We ran r2SCAN on Al<sub>9</sub>N<sub>7</sub>O<sub>3</sub> [R3m, #160] and found that its volume is 10 Å³ per atom. When Si10C9 [C222] is calculated with r2SCAN, the volume is 11 Å³ per atom. We ran r2SCAN on NdPdSn [P-62m, #189] (remark: 4f moments left out) and found that its net moment is 0.0 μB per atom. We ran r2SCAN on the (001) surface of Hf2TiNb3O9N3 [P21] and found that its surface energy is 1.1 J/m². When Mo<sub>8</sub>O<sub>26</sub>Zr [P-1, #2] is calculated with an optimally tuned hybrid with spin-orbit coupling, the calculated band gap is 3.1 eV. When Nb<sub>2</sub>Re<sub>3</sub>Ta<sub>2</sub> [I4/mmm, #139] is calculated with phonons alone in PBEsol, at 300 K, with spin-orbit coupling, the phonon-limited resistivity at 300 K, with spin-orbit coupling is 7.03 μΩ cm and the mean free path of electrons at 300 K, with spin-orbit coupling is 27.0 nm. We ran r2SCAN+rVV10 on CuCdAlTe3 [Cm] and found that its shear modulus is 21 GPa and its Young's modulus is 56 GPa. We ran r2SCAN on HgLi<sub>2</sub>MgP<sub>2</sub> [I-42d, #122] and found that its calculated band gap is 1.2 eV. We ran HSE06 on LiCu3H4 [Pnma] and found that its net moment is 0.0 μB per atom. We ran Meep, on r2SCAN+rVV10 with the gap of HSE06 on As<sub>2</sub>O<sub>2</sub>S [P2<sub>1</sub>/c, #14] and found that its wire-grid extinction ratio at 193 nm is 36.8 dB and its wire-grid transmittance at 193 nm is 27 %. We ran r2SCAN+U on MgMo<sub>3</sub>O<sub>8</sub>Sr [P6<sub>3</sub>mc, #186] and found that its net moment is 0.0 μB per atom. When C<sub>4</sub>Cr<sub>3</sub>Re<sub>2</sub> [R3m, #160] is calculated with r2SCAN, the net moment is 0.0 μB per atom. When Ba<sub>6</sub>BiPt<sub>2</sub>Tl [Amm2, #38] is calculated with r2SCAN+rVV10, the net moment is 0.0 μB per atom. We ran r2SCAN+rVV10 on the (311) surface of In3S4 [Fd-3m] and found that its work function is 4.5 eV. When ZnMoO2 [P42/mmc] is calculated with r2SCAN+U, the net moment is 0.0 μB per atom. When F<sub>6</sub>MnNiZn [P4<sub>2</sub>nm, #102] is calculated with r2SCAN+U, the density is 4.53 g/cm³ and the energy above competing phases is 4 meV/atom. When the HgMn<sub>2</sub>NiO<sub>6</sub> (0001) surface [R3, #146] is calculated with r2SCAN+U, the surface energy is 0.6 J/m². We ran r2SCAN on C<sub>8</sub>Cl<sub>4</sub>Mo<sub>2</sub>NO<sub>2</sub> [Amm2, #38] and found that its width of the clear window above the lowest plasmon is 0.00 eV, its width of the hyperbolic range of photon energy is 1.83 eV, its chroma C* is 15, its lightness L* is 56, its redness a* is 11 and its yellowness b* is 11. We ran r2SCAN on Mg2MnCu3Sb2As [Imm2] and found that its net moment is 0.0 μB per atom. When Ta3V3C [Fd-3m] is calculated with r2SCAN, the net moment is 0.0 μB per atom. We ran r2SCAN on AlHfInSi<sub>4</sub>Y<sub>3</sub> [Pm, #6] and found that its energy of formation is -0.7 eV per atom. We ran Boltzmann equation in r2SCAN on GeMgO<sub>6</sub>Te [P4<sub>2</sub>nm, #102] (temperature: 300) and found that its mean lattice thermal conductivity in r2SCAN at 300 K is 24.0 W/(m K), its lattice thermal conductivity in its worst direction at 300 K by the Boltzmann equation in r2SCAN is 22.52 W/(m K), its ratio of the best direction's lattice thermal conductivity to the worst's at 300 K by the Boltzmann equation in r2SCAN is 1.20, its mean width of the phonons, as a share of their frequency, at 300 K by the Boltzmann equation in r2SCAN is 0.82 % and its share of the lattice thermal conductivity that is tunnelling between modes at 300 K by the Boltzmann equation in r2SCAN is 1.48 %. In experiments on Mg2Sr (P63/mmc), the volume is 31.40 Å³/atom (diffraction). When C14 Mg<sub>2</sub>Sr [P6<sub>3</sub>/mmc, #194] is calculated with r2SCAN, the volume is 31 Å³ per atom. We ran r2SCAN on Ge<sub>5</sub>Li<sub>3</sub>Mn<sub>5</sub>Ni<sub>5</sub> [Pmmn, #59] and found that its density is 6.55 g/cm³, its energy above competing phases is 156 meV/atom, its cohesive energy is 3.72 eV/atom and its states at Fermi level is 0.45 per eV per atom. We ran r2SCAN+U with independent particles and r2SCAN+U's gap, at long wavelengths on AlCr<sub>6</sub>O<sub>24</sub>Rh<sub>3</sub> [R3, #146] and found that its long-wave birefringence by independent particles is 0.022 and its long-wave refractive index by independent particles is 2.84. We ran r2SCAN on the LiPd<sub>2</sub>Sn (221) surface [Fm-3m, #225] and found that its work function is 3.9 eV. We ran PBEsol on MoN [P6<sub>3</sub>/mmc, #194] and found that its resistivity at 300 K of a square wire 8 nm wide is 16.8 μΩ cm. Experimentally, B2Y (P6/mmm) has a volume of 12.12 Å³/atom (diffraction). When AlB2-type B<sub>2</sub>Y is calculated with r2SCAN, the volume is 12 Å³ per atom. We ran r2SCAN on the Ga<sub>4</sub>N<sub>6</sub>Zn<sub>3</sub> (001) surface [Pnnm, #58] and found that its surface energy is 1.5 J/m². When CF<sub>5</sub>NO [P1, #1] is calculated with r2SCAN+rVV10, the density is 2.15 g/cm³, the energy above competing phases is 16 meV/atom and the cohesive energy is 3.89 eV/atom. We ran r2SCAN on the B<sub>2</sub>Mo<sub>2</sub>Ta<sub>5</sub>W<sub>2</sub> (041) surface [Cmmm, #65] and found that its surface energy is 3.7 J/m². We ran HSE06+D3 on K<sub>2</sub>O<sub>3</sub>Zr [Pnma, #62] and found that its highest vibration at Γ, without the longitudinal shift, in HSE06 is 765 cm⁻¹, its share of the strongest infrared line in the strength of all, in HSE06 is 41 %, its strength of the strongest infrared line in HSE06 is 1365 km/mol per formula unit, its strength per volume of all the infrared lines in HSE06 is 32.94 km/mol per Å³ and its frequency of the strongest infrared line in HSE06 is 383 cm⁻¹.